Calculated properties

| formula | space group | case | functional | remark | result | lab value |
|---|---|---|---|---|---|---|
| Cs2NaAlBr6 | Fm-3m | - | GGA-PBEsol | - | total (electronic + ionic) dielectric constant 8.4 | - |
| Ir4PdAuZn6 | I4/mmm | +2% uniaxial strain along [001] | vdW-DF3-opt2 | - | calculated bandgap 0.00 eV | - |
| MgMnPt2 | Pmmm | - | GGA-PBEsol | - | ΔHf -0.55 eV atom⁻¹ | - |
| Zn2HgAsI3 | Pm | +1.6% biaxial strain in the (010) plane | HSE | - | calculated bandgap 1.56 eV | - |
| SiS2 | P3_221 | at 4.5 GPa | GGA-PBEsol | - | V/N 18.9 Å³ per atom | SiS2 (I-42d) at ambient pressure: volume = 21.34 Å³/atom (diffraction) |
| Pt5Ge | C2/m | - | MACE-MPA-0 (machine-learned potential) | without LO-TO splitting | highest-frequency Γ mode without LO–TO splitting 222 cm^-1 | - |
| KLaTl2I6 | R3 | - | optB88-vdW | doubtful: it includes the strain energy of another functional's geometry | ΔHf -1.48 eV atom⁻¹ | - |
| SrTa2O6 | C2/m | - | vdW-DF2 | - | ΔHf -3.39 eV atom⁻¹ | - |
| Ca2NiPd | Fm-3m | on the lattice of Ca2PtPd | GGA-PBEsol | doubtful | magnetic moment 0.00 Bohr magnetons per atom | - |
| Mg3ScGaO6 | R3m | - | GGA-PBEsol | - | harmonic mean of the directional hole effective masses 1.224 m0; G_VRH 58.46 GPa; aggregate Young's modulus Y (VRH) 154.9 GPa; single-crystal elastic constant C11 233.7 GPa; single-crystal elastic constant C12 122.1 GPa | - |
| SrCdO2 | P3_121 | on the lattice of SrZnO2 | M06-SX | - | calculated direct gap Eg,dir 3.498 eV | - |
| GeSi4C | Cm | - | HSE | - | mean density of states in a window of roughly ±0.4 eV centred on EF 0.049 states/eV per atom | - |
| LuLaC2 | R-3m | - | r²SCAN | - | ΔHf 0.04 eV atom⁻¹ | - |
| Nb2RuAg | P4/mmm | on the lattice of Nb2RuNi | HISS | without LO-TO splitting | highest-frequency Γ mode without LO–TO splitting 297 cm^-1 | - |
| Ni6In2N | Fm-3m | - | GGA-PBEsol | - | longitudinal acoustic velocity (polycrystalline average) 5.271 km/s; polycrystalline shear wave velocity 2.510 km/s; Debye temperature (elastic) 370.1 K | - |
| SnC | R3m | - | r²SCAN | - | lowest zone-center optical phonon frequency (negative if imaginary) 51.54 cm^-1 | - |